Compound  Symmetry  System  Method  Remark  Result  experiment
Ni6GeSi2  P-62m  -  MACE-MPA-0 (machine-learned potential)  -  elastic constant C44 100.2 GPa; Poisson's ratio (Hill average) 0.327; longitudinal speed of sound in a polycrystal 6.124 km/s; transverse speed of sound in a polycrystal 3.108 km/s; elastic Debye temperature 462.1 K  -
orthorhombic BaF2  #62  -  GGA-PBE  -  volume 18.6 Å³/atom  BaF2 (Fm-3m): volume = 19.86 Å³/atom (diffraction)
ScAg2Al  Fm-3m  -  WC  -  density of states within about 0.2 eV of the Fermi level 0.394 states/eV per atom; mean Fermi velocity 6.123 10⁵ m/s  -
As1 In4 N3  #215  -  GFN1-xTB (tight binding)  -  volume 19.4 Å³/atom  -
C2 Ta1 Ti1  #123  uniaxial [100] strain of -1%  MACE-MPA-0 (machine-learned potential)  without LO-TO splitting  highest zone-center phonon frequency 588 cm-1  -
Hg3 Se2 Te3 Zn2  #160  -  r2SCAN+D3(BJ)  doubtful: it includes the strain energy of another functional's geometry  formation energy -0.32 eV/atom  -
Nb1 O6 Pb2 Zr1  #123  uniaxial [100] strain of -1.2%  GGA-PBEsol  -  lattice constant c 4.096 Å; density 8.431 g/cm³; mean distance to the nearest neighbour 2.183 Å; shortest distance from Pb to its first shell of neighbours 2.858 Å; longest distance from Pb to its first shell of neighbours 2.921 Å; mean transverse strain 0.519 %  -
In2Ga5N7  I-4m2  -0.8% biaxial strain in the (001) plane  GGA-PBEsol  -  computed smallest direct gap 0.738 eV  -
Se10 Ta3 V1  #8  under biaxial strain of +2% in the (001) plane  rSCAN  -  density of states within about 0.4 eV of the Fermi level 0.437 states/eV per atom  -
Mg1 O4 Zn3  #156  under biaxial strain of -1% in the (0001) plane  r²SCAN  -  lattice constant a 3.219 Å; lattice constant c 10.47 Å; density 5.027 g/cm³; mean distance to the nearest neighbour 1.966 Å; shortest distance from Zn to its first shell of neighbours 1.967 Å; longest distance from Zn to its first shell of neighbours 1.980 Å  -
Pt1 W1  #123  uniaxial [110] strain of -1.5%  optB88-vdW  without LO-TO splitting  highest zone-center phonon frequency 161 cm-1  -
Cd1 Mg1 Te4 Zn2  #6  -  GLLB-SC  -  mean electron effective mass 0.12 m_e  -
C1 N1 Ta1 Zr1  #160  under biaxial strain of +4.5% in the (0001) plane  GGA-PBE  -  lattice constant a 3.353 Å; lattice constant c 15.31 Å; density 9.965 g/cm³; mean distance to the nearest neighbour 2.291 Å; shortest distance from Zr to its first shell of neighbours 2.341 Å; longest distance from Zr to its first shell of neighbours 2.370 Å  -
Ca2 Nb1 O6 W1  #83  at p = 8 GPa  GGA-PBE  -  computed band gap 0.00 eV  -
Cu3Sn  P63/mmc  at 3 GPa  GGA-PBE  -  density 8.991 g/cm³; mean distance to the nearest neighbour 2.630 Å; shortest distance from Sn to another atom 2.736 Å  Cu3Sn (orthorhombic Cu3Ti type, Pmmn) at ambient pressure: density = 8.9 g/cm³
As2 Cd1 Ge1  #122  in the unit cell of CdSiAs2  SevenNet-l3i5+D3(BJ) (machine-learned potential)  without LO-TO splitting  highest zone-center phonon frequency 264 cm-1  unstrained As2 Cd1 Ge1 (I-42d): highest zone-centre phonon = 273.7 cm⁻¹ (room-temperature micro-Raman)
Mn1 Ni1  #38  uniaxial [010] strain of +2%  GGA-PBEsol  -  volume 10.8 Å³/atom  unstrained Mn1 Ni1 (P4/mmm): volume = 11.89 Å³/atom (diffraction)
Ca1 Zn2  #74  at p = 2 GPa  GGA-PBEsol  -  lattice constant a 4.463 Å; lattice constant b 7.150 Å; lattice constant c 7.295 Å; density 4.875 g/cm³; mean distance to the nearest neighbour 2.718 Å; shortest distance from Ca to its first shell of neighbours 3.044 Å  Ca1 Zn2 (Imma): a = 4.591, b = 7.337, c = 7.667 Å (on the paper's own axes)
S3 Sb2  #166  -  PBE+D3(BJ)  without LO-TO splitting  highest zone-center phonon frequency 289 cm-1  -
SbF3  Pm-3m  -  LDA+SOC  doubtful: it includes the strain energy of another functional's geometry  formation energy -2.41 eV/atom  SbF3 (orthorhombic, Ama2): formation enthalpy = -915.5 kJ/mol (298 K)
S2 Se2 V1 W1  #156  -  revTPSS  -  density of states within about 0.2 eV of the Fermi level 0.237 states/eV per atom; spin polarisation near the Fermi level -44.90 %; largest spin moment on one atom 0.811 μB  -
δ3-MoN  -  -  DFT-LDA  -  formation energy -1.09 eV/atom  MoN (phase not stated): formation enthalpy = -17 kcal/mol
chalcopyrite CuAlSe2  -  under biaxial strain of +3% in the (001) plane  HSE  -  computed band gap 2.13 eV  unstrained CuAlSe2 (I-42d): band gap = 2.72 eV (298 K, direct)
In1 N5 Sc4  #139  -  LDA (VWN)  doubtful: the gap is so narrow that the bands may be crossed or inverted  computed smallest direct gap 0.100 eV  -
Cd3 Hg1 S4  #215  -  GGA-PBEsol  -  bulk modulus 62 GPa  -
Co1 Ni1 O6 Ti2  #146  -  r²SCAN  -  largest spin moment on one atom 2.660 μB  -
Ge2 Si1 Sn1  #6  Pm site ordering, fraction of unlike pairs = 44%  GGA-PBE  -  density of states within about 0.4 eV of the Fermi level 0.074 states/eV per atom; energy relative to the Pm order with 56% unlike pairs 16.02 meV/atom  -
Al1 In2 P1 Sb2  #12  -  GGA-PBE  -  lattice constant a 6.146 Å; lattice constant b 5.877 Å; lattice constant c 17.78 Å; density 5.499 g/cm³; mean distance to the nearest neighbour 2.668 Å; β of the conventional cell 92.47 °  -
fluorite-type Al2Cu  Fm-3m  at 10 GPa  WC  -  computed band gap 0.00 eV  Al2Cu (Al2Cu type, I4/mcm) at ambient pressure: band gap = 0 eV (a metal, no gap)
Al1 As1 B1 N1  #187  under biaxial strain of -0.5% in the (0001) plane  HSE06@PBE  -  computed band gap 1.00 eV  -
AlTa2IrCo8  Cm  -  PET-OMat-S (machine-learned potential)  without LO-TO splitting  highest zone-center phonon frequency 347 cm-1  -
Gd1 Ni1 O3  #221  at p = 3 GPa  GGA-PBEsol  doubtful  density of states within about 0.2 eV of the Fermi level 0.211 states/eV per atom; spin polarisation near the Fermi level -1.37 %  -